As measured, TlSe (I4/mcm) has a band gap of 0.74 eV (298 K). CAM-B3LYP predicts that tetragonal TlSe (on the r2SCAN+rVV10 structure) has a calculated band gap Eg of 2.85 eV.
HSE06 gives Ba4B11O20F in Cmc21 a calculated band gap Eg of 6.65 eV.
Experiment gives GaN (F-43m) a band gap of 3.3 eV (cubic). MS2 predicts that cubic GaN has a calculated band gap Eg of 1.68 eV.
In the lab, Cs3Bi2Br9 (P-3m1) shows a band gap of 2.5 eV. PBE0 predicts that Cs3Bi2Br9 in P-3m1 has a calculated band gap Eg of 3.98 eV.
HISS gives YAH (AlYO₃) (on the r2SCAN structure) a calculated band gap Eg of 6.37 eV.
When SnBa2CsS4Cl (α, monoclinic) is measured, the band gap is 2.6 eV. an optimally tuned hybrid with spin-orbit coupling gives SnBa₂CsS₄Cl in P2₁/c (on the r2SCAN+rVV10 structure) a calculated band gap Eg of 4.64 eV.
As measured, CdTmCsTe3 (Cmcm) has a band gap of 2.01 eV (orthorhombic). vdW-DF2 gives CdTmCsTe₃ in Cmcm (remark: 4f levels left out) a calculated band gap Eg of 1.43 eV.
QSGW with the vertex predicts that calcite-type GaBO₃ in R3̄c (on the r2SCAN structure) has a calculated band gap Eg of 8.09 eV.
Experimentally, WMgO4 (P2/c) has a band gap of 4.06 eV (wolframite, direct, optical absorption). vdW-DF-cx gives huanzalaite (WMgO₄) a calculated band gap Eg of 3.35 eV.
As measured, VPbO3Cl (Pnma) has a band gap of 2.25 eV (powder, diffuse reflectance). vdW-DF-cx predicts that VPbO₃Cl in Pnma has a calculated band gap Eg of 2.01 eV.
When TiMgO3 (R-3) is measured, the band gap is 3.7 eV (geikielite). CAM-B3LYP predicts that ilmenite-type TiMgO₃ (on the r2SCAN structure) has a calculated band gap Eg of 8.48 eV.
Experiment gives CuInTe2 (I-42d) a band gap of 0.97 eV (single crystal, 300 K, direct, n-type, In-annealed, optical absorption). HSEsol gives CuInTe2 in I-42d a calculated band gap Eg of 1.05 eV.
Experimentally, GeS (Pnma) has a band gap of 1.59 eV (single crystal, room-temperature absorption). HSE06 with spin-orbit coupling predicts that orthorhombic GeS in Pnma (on the r2SCAN+rVV10 structure) has a calculated band gap Eg of 1.68 eV.
When SnCs2P2Se6 (P21/c) is measured, the band gap is 2.06 eV (monoclinic). r²SCAN0 gives SnCs₂P₂Se₆ in P2₁/c a calculated band gap Eg of 3.79 eV.
Measurements on BaMoO4 (I41/a) find an optical gap of 4.47 eV (scheelite, powder, ball-milled 30 min at 850 rpm, crystallite size 27 nm, UV-Vis absorption). PBE0 predicts that scheelite-type BaMoO4 in I41/a has a calculated band gap Eg of 6.50 eV.
r²SCANh gives FeI₂ in P3̄m1 (on the r2SCAN+U+rVV10 structure) a calculated band gap Eg of 1.98 eV.